First-principles data

the strontium zinc antimonide SrZn2Sb2 (space group P-3m1, no. 164) was studied in r2SCAN meta-GGA, where its V/N equals 27.3 Å3/atom. Experiment gives it a volume of 27.06 Å³/atom (diffraction).

Within GGA-PBEsol, cubic PtK2I6 is found to have a V/N of 37.6 Å3/atom. As measured, PtK2I6 (P4/mnc) has a volume of 37.90 Å³/atom (diffraction).

Within LAK, the hafnium zirconium nitride Hf5ZrN6 (space group P-6m2, no. 187) (at 16 GPa) is found to have a V/N of 11.3 Å3/atom.

Within SevenNet-0 (machine-learned potential), HfGeO4 (space group Cmmm) is found to have a V/N of 11.2 Å3/atom. As measured, HfGeO4 (I41/a) has a volume of 10.34 Å³/atom (diffraction).

Within GGA-PBEsol, FeSb2S4 (space group Pnma, no. 62) (at 3 GPa) (remark: doubtful) is found to have a V/N of 18.1 Å3/atom. In experiments on FeSb2S4 (Pnma) at ambient pressure, the volume is 21.65 Å³/atom (diffraction).

the lead titanium oxide PbTiO3 (space group Amm2, no. 38) was studied in GGA-PBE, where its V/N equals 13.1 Å3/atom. When PbTiO3 (P4mm) is measured, the volume is 12.68 Å³/atom (298 K, diffraction).

TiPt (space group R-3m) was studied in GGA-PBE, where its V/N equals 16.0 Å3/atom. Measurements on TiPt (Pm-3m) find a volume of 16.26 Å³/atom (diffraction).

the niobium vanadium carbide Nb4VC5 (space group R-3m, no. 166) (at 6 GPa) was studied in r2SCAN meta-GGA, where its V/N equals 10.6 Å3/atom.

Within optB88-vdW, Al3B5N4As4 (space group Cm, no. 8) is found to have a V/N of 14.3 Å3/atom.

Within GGA-PBE, ε-FeSi (space group P213) (+2% biaxial strain in the (111) plane) is found to have a V/N of 11.3 Å3/atom.

Within PBE+D3(BJ), In2TeSe (space group R3m, no. 160) is found to have a V/N of 32.1 Å3/atom.

GaInNSb (space group R3m, no. 160) was studied in optB88-vdW, where its V/N equals 22.9 Å3/atom.